Calculated properties

Crystal	Symmetry	Case	Theory	K0 [GPa]	measured
NiAs-type RhTe	-	-	SevenNet-0 (machine-learned potential)	121	-
PtWGe2	Fm-3m	-	DFT (PBEsol)	204	-
L12 Rh3Ta	-	-	DFT (PBEsol)	294	-
fcc Ir	Fm-3m	-	SevenNet-l3i5 (machine-learned potential)	354	bulk modulus 360 GPa (fcc)
HgS	P63mc	-	DFT (PBEsol)	60	HgS (cinnabar, P3121): bulk modulus 19.4 GPa (powder, compressibility data)
ZnCdSeTe	Pmm2	-	DFT (PBEsol)	51	-
Rh	Fm-3m	-	PET-OMAD-S (machine-learned potential)	275	bulk modulus 270 GPa (fcc, 293 K, adiabatic)
CuBa2O2Cl	R-3m	-	PET-OMAD-S (machine-learned potential)	44	-
Zr2HfCN2	P-3m1	-	PET-OMat-S (machine-learned potential)	229	-
B3 AlP	-	-	DFT (LDA)	90	bulk modulus 95 GPa
ordered Sc0.75In0.25N	I4/mmm	-	DFT (PBEsol)	203	-
Ag3RbBr4	Pm-3m	-	DFT (PBE)	27	-
alpha-alane (AlH3)	-	+2% (10-10) biaxial strain	DFT (PBEsol)	34	unstrained AlH3 (R-3c): bulk modulus 47.9 GPa (298 K, DAC XRD compression)
CdS	Cmc21	-	DFT (PBEsol)	62	CdS (P63mc): bulk modulus 59 GPa
ordered Ga0.5Al0.5P	P3m1	+1% axial strain in the [0001] direction	DFT (PBEsol)	83	-
Rb	Im-3m	-	DFT (LDA)	4	bulk modulus 2.6 GPa (cubic, 298 K)